Calculated properties

Formula; Symmetry; Case; Method; Remark; Result; measured
Rb2NaIrBr6 (rubidium sodium iridium bromide); P-3m1; -; PET-OMAD-S+D3(BJ) (machine-learned potential); -; lowest optical phonon at the zone centre (negative if imaginary) 23.61 cm⁻¹; -
Mg2Ni3B (magnesium nickel boride); R-3m; neutral nickel vacancy (VNi), 24-atom host supercell, chemical potentials taken from the elemental phases; PET-OMat-S (machine-learned potential); -; formation energy 1.69 eV; -
ordered AgAlSe1.5S0.5; C2; -; WC; doubtful; hole mass (harmonic mean over directions) 0.465 m_e; -
Pt; -; (111) film, about 9 Å thick, with Co for the outermost Pt; HISS; doubtful: the cells may be in different spin or electronic states, so their differences needn't come from the stated change; "density of states within about 0.2 eV of the Fermi level 0.394 states/eV per atom; spin polarisation near the Fermi level -31.63 %; largest spin moment on one atom 2.374 μB"; -
Cs10AgAuO4Te2; I4/mmm; -; PBEsol; -; formation energy -1.05 eV/atom; -
CaTi2O4 (calcium titanium oxide); Cmcm; substitutional molybdenum impurity at the titanium site (MoTi), 1 in every 12 substituted; r2SCAN; -; "density of states within about 0.4 eV of the Fermi level 0.281 states/eV per atom; net spin moment of the cell 0.002 μB; largest spin moment on one atom 1.053 μB"; -
PdNi2Si3; P4mm; Sb substituting for Si (site 1 of 6), 1 in 24; MS-B86bl; -; density of states within about 0.4 eV of the Fermi level 0.330 states/eV per atom; -
Ta5Mo4Pt; P4/mmm; -; PBEsol; -; volume 16.4 Å³/atom; -
ordered CdS0.6Se0.4; Immm; substitutional bismuth impurity at the sulfur site (BiS) (site 1 of 2), 1 in every 9 substituted; LDA; doubtful: it includes the strain energy of another functional's geometry; substitution energy 2.46 eV; -
chalcopyrite cadmium germanium diarsenide; I-42d; -; mBJ; -; "calculated widest gap near the Fermi level 0.568 eV; calculated gap between filled and empty levels 0.568 eV"; band gap = 0.57 eV
Sr2PbO4-type cadmium orthostannate; -; substitutional calcium impurity at the tin site (CaSn), 1 in every 4 substituted; r2SCAN; -; "lattice constant a 5.607 Å; lattice constant b 9.901 Å; lattice constant c 3.244 Å; mean distance from the doped site to its 6 nearest neighbours 2.294 Å; change in volume per atom 1.406 %"; -
Cr4ZnGaS8 (chromium zinc gallium sulfide); I-4m2; neutral zinc interstitial (Zn_i), 28-atom host supercell, chemical potentials taken from the elemental phases; r2SCAN; -; formation energy 1.93 eV; -
Gd-Ir-In compound GdIrIn; P31m; -; HSE06; -; "density of states within about 0.4 eV of the Fermi level 0.515 states/eV per atom; spin polarisation near the Fermi level 10.15 %; largest spin moment on one atom 7.125 μB"; -
Cd4Se3Te; Pm; P substituting for Se (site 3 of 3), 1 in 12; LDA; doubtful: it includes the strain energy of another functional's geometry; substitution energy 1.88 eV; -
ordered Cu2ZnSnTe0.25S2.75Se; P1; -; HISS; -; "calculated widest gap near the Fermi level 1.647 eV; calculated gap between filled and empty levels 1.647 eV"; -
GeSSe; Pmm2; atomically thin sheet, 1 monolayer; rVV10; -; cleavage energy 0.34 J/m2; -
Sc6IrRh3Sn2; I4mm; -; SevenNet-0 (machine-learned potential); -; "shear modulus (Hill average) 25.18 GPa; Young's modulus (Hill average) 70.56 GPa; highest zone-centre vibration of the computed cell 213.4 cm⁻¹; energy of mixing from Sc3Ir2Sn and Sc3Rh2Sn in the P4/mmm structure -4.958 meV/atom; Poisson's ratio (Hill average) 0.401; longitudinal speed of sound in a polycrystal 4.555 km/s"; -
MgZrNb2O8 (magnesium zirconium niobium oxide); P2; neutral niobium vacancy (VNb) (site 2 of 2), supercell of 48 atoms; MS0; -; "net spin moment of the cell 5 μB; largest spin moment on one atom 1.070 μB"; -
Zn2SnSe2S2; P2; -; PBEsol; -; electron effective mass 0.14 m_e; -
Hf2CuGe; P21/m; (010) surface, 7.5 Å film; MACE-MPA-0 (machine-learned potential); -; surface energy 1.75 J/m2; -
Ba2In5Ga3; P-4m2; -; HSE06; -; density of states within about 0.4 eV of the Fermi level 0.239 states/eV per atom; -
ordered Ag2Al0.75Ga0.25; Cm; -; PBEsol; -; "mean distance from Al to its 12 nearest neighbours 2.835 Å; mean distance from Ga to its 12 nearest neighbours 2.842 Å"; -
CaC2-type barium dioxide; -; -; HSE12; -; calculated smallest direct gap 4.280 eV; -
In3Ga5As8; Fmm2; neutral As vacancy (next to 4 Ga), 32-atom cell; HSE06; -; "calculated widest gap near the Fermi level 0.866 eV; calculated gap between filled and empty levels 0.000 eV"; -